crystal, symmetry, system, theory, remark, result, expt.
AuCu3-type LuPd3, -, -, DFT-PBE, -, cell volume per atom 17.1 Å³/atom, volume 16.43 Å³/atom (diffraction)
AgBiSbI, R3m, -, DFT (LDA), -, cell volume per atom 29.4 Å³/atom, -
cinnabar (mercuric sulfide), P3221, -, DFT (LDA), -, single-crystal elastic constant C44 23.62 GPa; Poisson's ratio (Hill) 0.295, "C44 21.4 GPa (α (cinnabar), single crystal, constant electric field)"
tetragonal Ni4AgCuSn2, P4/mmm, -, DFT-PBE, without LO-TO splitting, highest-frequency Γ mode without LO–TO splitting 229 cm⁻¹, -
SrFeCO2, P4/mmm, -, DFT (LDA), -, cell volume per atom 11.1 Å³/atom, -
trigonal AlGa2N3, P-3m1, same cell size and shape as AlSc2N3, DFT-r2SCAN, -, shear modulus (VRH average) 85.62 GPa; VRH Young's modulus 210.3 GPa; single-crystal elastic constant C11 343.3 GPa; single-crystal elastic constant C12 47.16 GPa; single-crystal elastic constant C13 -10.17 GPa, -
hexagonal molybdenum mononitride (MoN), P63/mmc, "(0001) biaxial strain, ε = +0.8%", DFT-r2SCAN, -, DOS within ~0.2 eV of EF 0.369 states/eV per atom; total energy per atom referenced to zero strain 2.784 meV atom⁻¹; mean in-plane stress σ∥ (positive = tensile) 5.632 GPa, -
rhombohedral LiAgCl2, R-3m, "uniaxial ε_[1-100] = +1.6%, ε⊥ = 0", HSE06@PBE, -, calculated smallest direct gap 4.536 eV, -
rhombohedral lithium nitrate (LiNO3), R-3c, -, DFT-PBEsol, -, cell volume per atom 9.4 Å³/atom, -
hexagonal TiCoSi, P-62m, "(0001) biaxial strain, ε = -1.5%", DFT-PBEsol, -, strain perpendicular to the (0001) plane 1.411 %, -
orthorhombic W3Ta3PtAg, Pmmm, "(001) biaxial strain, ε = -0.75%", DFT-PBEsol, -, DOS within ~0.2 eV of EF 0.784 states/eV per atom; total energy per atom referenced to zero strain 2.166 meV atom⁻¹; mean in-plane stress σ∥ (positive = tensile) -2.841 GPa, -
trigonal Ag2PtNi, P3m1, -, SCAN, doubtful: it includes the strain energy of another functional's geometry, formation energy per atom 0.04 eV per atom, -
rhombohedral Si5P6O25, R-3, "(0001) biaxial strain, ε = +3.6%", DFT-PBE, -, cell volume per atom 13.0 Å³/atom, -
trigonal GST147, -, "(0001) biaxial strain, ε = -1%", rev-vdW-DF2, -, cell volume per atom 31.3 Å³/atom, -
trigonal PbCdSnH2, P3m1, -, DFT-PBE, doubtful: it includes the strain energy of another functional's geometry, formation energy per atom 0.30 eV per atom, -
Ta5Al2C3, R-3m, -, DFT-PBEsol, -, formation energy per atom -0.61 eV per atom, -
hexagonal ordered InGa0.5Al0.5Se3, P-6m2, -, DFT-PBE, doubtful, shear modulus (VRH average) 18.91 GPa; VRH Young's modulus 51.07 GPa; single-crystal elastic constant C11 78.27 GPa; single-crystal elastic constant C12 59.79 GPa; single-crystal elastic constant C13 32.02 GPa; single-crystal elastic constant C33 106.9 GPa, -
monoclinic InGaAlSb3, Cc, -, PBE+D3(BJ), -, average electron effective mass 0.02 m₀, -
PbCaZrRuO6, F-43m, -, DFT-PBEsol, -, magnetic moment per atom 0.20 μB/atom, -
HfSnS2Se2, -, "2D form, +2% in-plane uniaxial strain perpendicular to the shortest lattice vector, other dimensions fixed", DFT-HSE06, doubtful, E_vac − E_VBM 6.63 eV, -
rhombohedral Cd3Al2O6, R3m, same cell size and shape as Cd3Ga2O6, DFT-PBEsol, doubtful, DOS within ~0.4 eV of EF 0.041 states/eV per atom, -
rhombohedral PbHgSSe, R3m, under an applied pressure of 1 GPa, DFT (LDA), -, calculated E_gap 0.57 eV, -
hexagonal SbVSe4, P-6m2, "(0001) biaxial strain, ε = -2%", PBE+D3(BJ), -, magnetic moment per atom 0.15 μB/atom, -
orthorhombic Sc2InN3, Immm, "(001) biaxial strain, ε = +2.4%", DFT-PBEsol, -, total energy per atom referenced to zero strain 16.98 meV atom⁻¹; mean in-plane stress σ∥ (positive = tensile) 9.640 GPa, -
monoclinic Ta2Nb2Mo2C3, C2/m, "(001) biaxial strain, ε = -3%", MACE-MPA-0 (machine-learned potential), -, total energy per atom referenced to zero strain 38.89 meV atom⁻¹; mean in-plane stress σ∥ (positive = tensile) -15.76 GPa, -
Zr2CN, P4mm, -, DFT-PBE, -, DOS within ~0.4 eV of EF 0.260 states/eV per atom, -
tetragonal Cu6InSn, P4/mmm, -, DFT (LDA), doubtful, DOS within ~0.2 eV of EF 0.327 states/eV per atom, -
Ga5AlP4As2, Cm, -, HSE06@PBE, -, calculated smallest direct gap 2.152 eV, -
monoclinic In2GaAl3P6, Cm, uniaxial strain ε = +1% along [010], HSE06@PBE, -, calculated smallest direct gap 2.340 eV, -
monoclinic Sc2AlGaSiO8, Cm, "(010) biaxial strain, ε = +2%", DFT-PBEsol, -, cell volume per atom 10.7 Å³/atom, -
diamond (carbon), -, "(001) biaxial strain, ε = -3%", MEAM (force field), -, cell volume per atom 5.5 Å³/atom, "unstrained C (Fd-3m): volume 5.67 Å³/atom (303 K, diffraction)"
hexagonal RuBC, P-6m2, -, DFT-PBEsol, doubtful: it includes the strain energy of another functional's geometry, formation energy per atom 0.56 eV per atom, -